We ran DFT-HSE06 on EuAgSeF (space group P4/nmm) (+3% [110] uniaxial strain) and found that its lowest optical phonon at the zone centre (negative if imaginary) is 43.35 cm⁻¹.
We ran r²SCAN+SOC on ordered Nb0.75Ta0.25 (space group Fm-3m) and found that its density of states within about 0.2 eV of the Fermi level is 1.431 states/eV per atom and its mean Fermi velocity is 5.298 10⁵ m/s.
We ran DFT (LDA) on Cd2Fe3Si (space group R-3m) (+2.4% biaxial strain in the (0001) plane, other dimensions held) (remark: doubtful) and found that its energy relative to the unstrained cell is 15.95 meV/atom.
We ran r²SCAN+D3(BJ) on Mo2ReSSe5 (space group Cm) ((001) biaxial strain, ε = -1.6%) and found that its density of states within about 0.2 eV of the Fermi level is 0.437 states/eV per atom, its energy relative to the unstrained cell is 5.047 meV/atom and its mean in-plane stress, positive in tension is -2.627 GPa.
When ordered Ag2LiIn0.5Ga0.5 (space group P4/mmm) is calculated with DFT-PBEsol, the volume is 16.2 Å³ per atom.
We ran DFT-HSE06 on Ga3PAs2 (space group I-4m2) ((001) biaxial strain, ε = +1.2%) and found that its calculated smallest direct gap is 1.610 eV.
We ran DFT-PBEsol on LaLuPt2 (space group Amm2) and found that its calculated band gap is 0.00 eV.
When B2NP (space group I-42d) (+1% uniaxial strain along [100]) is calculated with vdW-DF-cx, the energy relative to the unstrained cell is 1.177 meV/atom and the uniaxial stress, positive in tension is 4.364 GPa.
When KTaO3 (space group Pm-3m) (-1.2% [001] uniaxial strain) is calculated with LAK, the energy relative to the unstrained cell is 2.838 meV/atom and the uniaxial stress, positive in tension is -5.352 GPa.
We ran r²SCAN+SOC on V3Re2WP6 (space group P-31m) and found that its formation energy is -0.59 eV per atom.
When HfW3Se7Te (space group P3m1) is calculated with mBEEF, the calculated band gap is 0.00 eV.
When SrMgZn2Si2 (space group P-3m1) is calculated with BEEF-vdW, the formation energy is -0.23 eV per atom.
We ran MS2 on CuAgB2S4 (space group I-4) (remark: doubtful: it includes the strain energy of another functional's geometry) and found that its formation energy is -0.28 eV per atom.
When In2Ga2AsSbP2 (space group Pm) (at 2 GPa) is calculated with DFT-HSE06, the volume is 24.9 Å³ per atom.
When Ca2MgTe3 (space group P-3m1) is calculated with DFT-r2SCAN, the hole mass (harmonic mean over directions) is 0.374 m_e.
When RbK2OCl (space group P4/mbm) is calculated with DFT-r2SCAN, the electron effective mass is 0.42 electron masses.
We ran BLYP on L10 CoPt (+1.2% [110] uniaxial strain) and found that its calculated band gap is 0.00 eV. Experiment gives unstrained CoPt (phase not stated) a band gap of 0 eV (metallic, no gap).
When CuGeF6 (space group P-1) ((001) biaxial strain, ε = -1%) is calculated with DFT-r2SCAN (remark: without LO-TO splitting), the highest zone-center phonon is 658 cm⁻¹.
When Zn3SSe2 (space group I-4m2) ((001) biaxial strain, ε = +0.8%) is calculated with Stillinger-Weber (force field), the energy relative to the unstrained cell is 0.847 meV/atom and the mean in-plane stress, positive in tension is 0.763 GPa.
When 1T-PdTe2 (+2% strain along [11-20], no Poisson relaxation) is calculated with rev-vdW-DF2, the density of states within about 0.2 eV of the Fermi level is 0.511 states/eV per atom, the mean Fermi velocity is 6.139 10⁵ m/s, the energy relative to the unstrained cell is 3.461 meV/atom and the uniaxial stress, positive in tension is 2.144 GPa.
We ran DFT-PBEsol on Nb8Ni3Ru (space group C2/m) (under biaxial strain of -3% in the (001) plane, other dimensions fixed) and found that its lowest optical phonon at the zone centre (negative if imaginary) is 92.96 cm⁻¹.
When SnSe2 (space group R-3m) (1.5 GPa) is calculated with vdW-DF-cx, the volume is 25.6 Å³ per atom. Experiment gives SnSe2 (P-3m1) at ambient pressure a volume of 25.74 Å³/atom (diffraction).
When ScCuSi (space group P63/mmc) is calculated with DFT (LDA) (remark: without LO-TO splitting), the highest zone-center phonon is 373 cm⁻¹.
We ran MACE-MPA-0 (machine-learned potential) on Ga5AlN6 (space group Cmmm) (under biaxial strain of +2% in the (001) plane, other dimensions fixed) and found that its energy relative to the unstrained cell is 10.16 meV/atom and its mean in-plane stress, positive in tension is 8.101 GPa.